DFT results

1. AgZr₂ in I4/mmm, tetragonal: r2SCAN meta-GGA volume 21.3 Å³ per atom [observed: volume 21.08 Å³/atom (diffraction)]
2. AlB₂P₂Sb in P3m1, trigonal, at 2.5 GPa: PET-OMat-S+D3(BJ) (machine-learned potential) volume 16.1 Å³ per atom
3. BaTi₃O₆ in P4/mmm, tetragonal: GGA-PBE volume 12.2 Å³ per atom
4. ordered Hf₀.₇₅Ti₀.₂₅B in Cmmm, orthorhombic, at 3 GPa: SevenNet-l3i5 (machine-learned potential) volume 13.3 Å³ per atom
5. ScRuGe in P-62m: vdW-DF-C09 volume 16.0 Å³ per atom
6. Ag5CuSn2 in Pm, +1% uniaxial strain along [010]: GGA-PBEsol volume 17.6 Å³ per atom
7. fluorite-type tin dioxide: r2SCAN meta-GGA volume 10.9 Å³ per atom [observed: SnO2 (P42/mnm): volume 11.92 Å³/atom (diffraction)]
8. CaTiO3 in R-3: PET-OMAD-S (machine-learned potential) volume 11.9 Å³ per atom [observed: CaTiO3 (Pnma): volume 11.18 Å³/atom (298 K, diffraction)]